HfV2O (#65) / MACE-MPA-0 (machine-learned potential) (remark: doubtful: the cell is unstable against strain in DFT) / isotropic shear modulus μ (Hill approximation) 59.15 GPa / Young's modulus (Voigt–Reuss–Hill average) 156.3 GPa / VRH Poisson's ratio 0.321 / polycrystalline P-wave velocity 5.168 km s⁻¹ / speed of sound (shear waves, polycrystal) 2.652 km s⁻¹ / Debye temperature ΘD from the average sound velocity 361.6 K
BaSrAgBi (#216) / MACE-MPA-0 (machine-learned potential) / polycrystalline P-wave velocity 2.582 km s⁻¹ / speed of sound (shear waves, polycrystal) 1.423 km s⁻¹ / Debye temperature ΘD from the average sound velocity 142.9 K
TaRhPtPd (#119) / SevenNet-0 (machine-learned potential) / ΔHf -0.6 eV atom⁻¹
Sc3Co2Ga (P4/mmm) / PBEsol / density of states within about 0.2 eV of the Fermi energy 0.510 states/eV per atom / near-EF spin polarization 27.23 % / isotropic shear modulus μ (Hill approximation) 52.33 GPa / Young's modulus (Voigt–Reuss–Hill average) 135.0 GPa / C11 177.3 GPa / C12 74.79 GPa
B4N3P (#8), (001) plane strained biaxially by -1% / evGW0@r²SCAN / calculated direct band gap 2.151 eV
carbon dioxide (#136), P = 4 GPa / HSE06+D3 (remark: without LO-TO splitting) / top zone-centre optical mode 2442 cm⁻¹ [measured: CO2 (alpha-CO2 (cubic), Pa-3): highest zone-centre phonon = 2344 cm⁻¹ (film, 65 K, infrared transmission spectroscopy)]
Cr2MoVN4 (#156), under biaxial strain of +2.4% in the (0001) plane, other dimensions fixed / LDA / density of states within about 0.2 eV of the Fermi energy 0.601 states/eV per atom
Ga2AlPAs2 (#119), (001) plane strained biaxially by +0.8% / r2SCAN / perpendicular strain ε⊥ along the (001) normal -0.709 %
NbVN (#129) / HSE06 / density of states within about 0.2 eV of the Fermi energy 0.305 states/eV per atom / isotropic shear modulus μ (Hill approximation) 159.4 GPa / Young's modulus (Voigt–Reuss–Hill average) 405.8 GPa / C11 526.5 GPa / C12 218.7 GPa / C13 178.2 GPa
LiYAuAl (#216) / PBEsol / effective mass of electrons 0.55 m_e
ordered CaHf0.5Zr0.5GeO5 (#2) / PBEsol (remark: doubtful: two programs disagree under PBEsol) / hole conductivity effective mass (directional harmonic mean) 0.909 m_e
ordered YSc0.5In0.5N2 (#65), ε_[010] = -3%, uniaxial / SevenNet-l3i5 (machine-learned potential) (remark: without LO-TO splitting) / top zone-centre optical mode 606 cm⁻¹
Pd9CdIn2 (#164) / HSE06 / calculated energy band gap 0.0 eV
TaW2MoAs4 (#38) / r2SCAN / density ρ 11.92 g/cc / ⟨dNN⟩ 2.562 angstrom / unit-cell edge length a 3.366 angstrom / b lattice parameter 6.726 angstrom / c-axis lattice parameter 11.62 angstrom / average As-site bond length (6 nearest neighbors) 2.568 angstrom
RbKPdH2 (#107) / PET-OMAD-S (machine-learned potential) / mean atomic volume 22 Å^3/atom
Zr3Cu2AuAl3 (#189) / r2SCAN / density of states within about 0.2 eV of the Fermi energy 0.327 states/eV per atom